Computed values

| Crystal | Symmetry | System | Theory | Theoretical VBM–CBM gap [eV] | observed |
|---|---|---|---|---|---|
| trigonal Sn<sub>2</sub>Si<sub>6</sub>C<sub>5</sub>Ge<sub>3</sub> | P3m1, trigonal | +1.5% shear, axes [1-100] and [0001] | GFN1-xTB (tight binding) | 0.0 | - |
| Ge2CO6 | C2 | on the lattice of Si2CO6 | DFT-PBEsol | 3.9 | - |
| hexagonal La<sub>2</sub>SSe<sub>2</sub> | P-6m2, hexagonal | biaxially strained by -1.2% in the (10-10) plane | DFT-PBE | 1.3 | - |
| Pb3CdTe4 | Imma | -1.6% biaxial strain in the (100) plane | B3LYP | 0.8 | - |
| rhombohedral Al<sub>4</sub>HfZrC<sub>5</sub> | R3m, rhombohedral | - | WC | 0.0 | - |
| rhombohedral LaTaP<sub>2</sub>Cl<sub>2</sub> | R-3m, rhombohedral | - | DFT-HSE06 | 0.3 | - |
| monoclinic ordered PtS<sub>0.5</sub>Se<sub>1.5</sub> | Cm, monoclinic | biaxially strained by +0.8% in the (100) plane | optB88-vdW | 0.0 | - |
| trigonal In<sub>6</sub>Ga<sub>6</sub>TeS<sub>2</sub>Se<sub>9</sub> | P31m, trigonal | - | GLLB-SC | 1.2 | - |
| rhombohedral K<sub>4</sub>ZnPAs | R3m, rhombohedral | - | HSE06@PBE | 1.4 | - |
| WMoS2Se2 | P-3m1 | - | DFT (LDA) | 0.4 | WMoS2Se2 (alloy, P63/mmc): optical gap 1.74 eV (nanostructure, UV-Vis absorbance) |
| trigonal CrS<sub>2</sub> | P-3m1, trigonal | uniaxially strained by +2.4% along [1-100], zero transverse strain | DFT (LDA) | 0.0 | - |
| Bi<sub>3</sub>Sb<sub>3</sub>Se<sub>2</sub>STe<sub>6</sub> | - | ultrathin sheet, uniaxial strain of +4.5% in the sheet plane, transverse to the shortest primitive vector | TPSS | 0.8 | - |
| monoclinic TiSiO<sub>4</sub> | C2, monoclinic | biaxially strained by -1% in the (010) plane | WC | 3.5 | - |
| orthorhombic ordered Cd<sub>0.25</sub>Hg<sub>0.25</sub>Mg<sub>0.5</sub>Se | Pmm2, orthorhombic | - | RPBE | 1.0 | - |
| tetragonal La<sub>2</sub>NiGaSb<sub>4</sub> | P-4m2, tetragonal | - | DFT-r2SCAN | 0.0 | - |
| rhombohedral PtBiSb | R3, rhombohedral | -1.5% biaxial (0001) strain at constant perpendicular cell length | DFT-PBE | 0.0 | - |
| NaCl-type RbI | - | - | DFT-HSE06 | 4.7 | band gap 6.2 eV (at an uncertain temperature) |
| tetragonal ordered NaTa<sub>0.5</sub>Nb<sub>0.5</sub>O<sub>3</sub> | P4/mmm, tetragonal | biaxially strained by -1.5% in the (001) plane | optB88-vdW | 1.7 | - |
| Al4AsSb3 | I-42m | -2.4% biaxial strain in the (001) plane | PBE0@PBE | 2.1 | - |
| Fe3Pd4Ni2Si3 | P-3m1 | on the lattice of Fe3Co4Ni2Si3 | DFT-PBE | 0.0 | - |
| CrZn3As2Cl2 | Cmm2 | - | r2SCAN+rVV10 | 0.0 | - |
| SrZrN2 | R-3m | - | DFT-PBE | 0.3 | - |
| hexagonal PtNiSi | P6<sub>3</sub>/mmc, hexagonal | at a pressure of 2.5 GPa | DFT-PBEsol | 0.0 | PtNiSi (P-62m) at ambient pressure: band gap 0 eV (metallic, no gap) |
| cubic HfMoCo<sub>4</sub> | F-43m, cubic | - | DFT-PBEsol | 0.0 | - |